Computed values

With r²SCAN+rVV10, we obtain for C16H16Cl4N2O6U [P-1] a calculated band gap of 2.64 eV.
Calculations on YPa4S5 [I4/m] with hybrid DFT (HSE06) yield a calculated band gap of 0.00 eV.
Calculations on SrVCoAs2 [I-4m2] with hybrid DFT (HSE06) yield a calculated band gap of 0.00 eV.
With hybrid DFT (HSE06), we obtain for Ba2Ag2Se3 [C2/m] a calculated band gap of 2.05 eV.
Calculations on La8InGa2 [C2/m] with DFT (r2SCAN) yield a calculated band gap of 0.00 eV.
With DFT (r2SCAN), we obtain for KMnTeO6 [P312] a calculated band gap of 0.19 eV.
With hybrid DFT (HSE06), we obtain for KFe2O4(O2) [P-1] a calculated band gap of 1.90 eV.
With hybrid DFT (HSE06), we obtain for PrSmCl3 [C2/m] (remark: 4f levels left out) a calculated band gap of 1.08 eV.
With hybrid DFT (HSE06), we obtain for NiInNbS3 [Cmcm] a calculated band gap of 0.00 eV.
With DFT (r2SCAN), we obtain for CaLaPd2As2 [P-3m1] a calculated band gap of 0.00 eV.
Calculations on Li3YBr6 [C2/c] with hybrid DFT (HSE06) yield a calculated band gap of 5.29 eV.
Calculations on gadolinium orthoferrite (GdFeO3) with hybrid DFT (HSE06) yield a calculated band gap of 3.65 eV. In experiments on it, the band gap is 2.21 eV (powder, UV-vis absorption).